Formula & Space group & System & Method & Remark & Result & observed \\
\hline
rock salt SrO & - & +1% (110) biaxial strain & TASK & - & computed Eg 4.98 eV & unstrained SrO (Fm-3m): band gap = 5.7 eV \\
Ca₂Cu₂ZnO₂S₂ & No. 139 & +1.5% (100) biaxial strain & WC & - & computed Eg 0.90 eV & - \\
HfTiPtS₆ & No. 8 & - & BEEF-vdW & doubtful & CBM effective mass 0.78 m_0 & - \\
RbCdCO₃H & No. 187 & - & r2SCAN & - & formation energy -1.28 eV per atom & - \\
Cr₅Si & No. 65 & - & RPA@r2SCAN & - & formation energy -0.12 eV per atom & - \\
Gd₃S₂F₄ & No. 139 & [001] axis strained by +3%, remaining dimensions unchanged & r2SCAN & - & spin polarization ratio near the Fermi energy -93.40 %; maximum atom-resolved spin moment 6.689 μ_B & - \\
CoGaGe & No. 129 & +2.4% (001) biaxial strain & PBEsol & - & half-trace of the in-plane stress tensor (compression negative) 5.381 GPa & - \\
ZrHfSnSe6 & P3m1 & - & r2SCAN+rVV10 & - & harmonic mean of the directional hole effective masses 0.301 m_0 & - \\